First-principles data

formula, symmetry, system, method, remark, volume per atom [Å^3/atom], lab value
V3Co2, P4/mmm, -, DFT-PBEsol, -, 11.8, -
dihafnium silicide, I4/mcm, +3% uniaxial strain along [100], PET-OMat-S (machine-learned potential), -, 19.0, -
Y3Ni3Zn2N2, R-3m, -, DFT-r2SCAN, -, 15.7, -
Sc2Rh4ZnIn, R-3m, -, HSEsol, -, 15.1, -
SrMg2Ta2O8, R3m, -, SevenNet-l3i5 (machine-learned potential), -, 14.3, -
WSn2, Fddd, -, DFT-HSE06, -, 20.6, -
SbCr2AlO6, R3, -, DFT-r2SCAN, -, 10.5, -
Mo2Co, I4/mcm, -0.75% uniaxial strain along [110], DFT-r2SCAN, -, 13.8, -
Ge2BiO3, C2/m, -, rev-vdW-DF2, -, 17.3, -
ordered Mo3As0.75P0.25, Fm-3, -, SG4, -, 14.6, -
Sn3Se2Te, P-3m1, -, r²SCAN+rVV10, -, 28.4, -
Ir7Pt, Fmm2, -, GFN1-xTB (tight binding), -, 15.8, -
C3H20Cl2N2O5Pt, P-1, -, r²SCAN+D3(BJ), -, 8.9, "volume = 9.32 Å³/atom (150 K, diffraction)"
Mn3Co2Ni7, Pmmm, -1.5% uniaxial strain along [100], DFT-PBEsol, -, 10.6, -
silicon(IV) bromide, C2/c, -, rev-vdW-DF2, -, 33.1, "SiBr4 (P21/c): volume = 33.91 Å³/atom (147 K, diffraction)"
ZrAl3-type MnPd3, -, -2% biaxial strain in the (100) plane, CHGNet 0.3.0 (machine-learned potential), -, 15.1, unstrained MnPd3 (I4/mmm): volume = 14.83 Å³/atom (diffraction)
Sr2TcO4, I4/mmm, -, DFT-r2SCAN, -, 13.7, -
Sr6TeS4Se, C2/m, at 1 GPa, DFT-PBEsol, -, 28.2, -
ScCr2AlO6, R3, -, HSEsol, -, 9.6, -
PbMgSSe, R3m, at 4 GPa, PET-OMAD-S (machine-learned potential), -, 21.4, -
Fe3Te4, C2/m, -, DFT-PBEsol, not the ground state, 19.3, -
ordered In0.25Ga0.75BSe2, P3m1, -, MACE-MPA-0+D3(BJ) (machine-learned potential), -, 21.1, -
Nb10Mo, C2/m, at 2 GPa, PET-OMat-S (machine-learned potential), -, 17.8, -
BaCu4As2, R-3m, -1.6% biaxial strain in the (0001) plane, PET-OMat-S (machine-learned potential), -, 17.8, unstrained BaCu4As2 (R-3m): volume = 18.09 Å³/atom (diffraction)
BaPdSn2, C2/c, -, DFT-PBEsol, -, 27.1, -
In2GaAlSb4, Amm2, +1% biaxial strain in the (001) plane, DFT (LDA), -, 31.0, -
Pd6Te, R-3m, -, PET-OMat-S (machine-learned potential), -, 16.3, -
La3Pd4Cu4, Immm, +1.5% uniaxial strain along [100], DFT-PBEsol, -, 18.9, -
IrNi7, Fm-3m, -, DFT-r2SCAN, doubtful, 11.2, -
TaSiNi12Ga2, I4/mmm, -, DFT-r2SCAN, -, 11.1, -
chromium(III) hydride, Pm-3m, -, DFT-PBEsol, -, 5.0, -
Hf3Te2, I4/mmm, +0.75% uniaxial strain along [100], r²SCAN+D3(BJ), -, 24.7, -